C14H8N2 (P21/c): theory against experiment

### Volume
| source | value | notes |
|---|---|---|
| r2SCAN+rVV10 | 9.3 Å³/atom | calculated |
| experiment | 10.44 Å³/atom | 296 K, diffraction |
| experiment | 9.84 Å³/atom | 150 K, diffraction |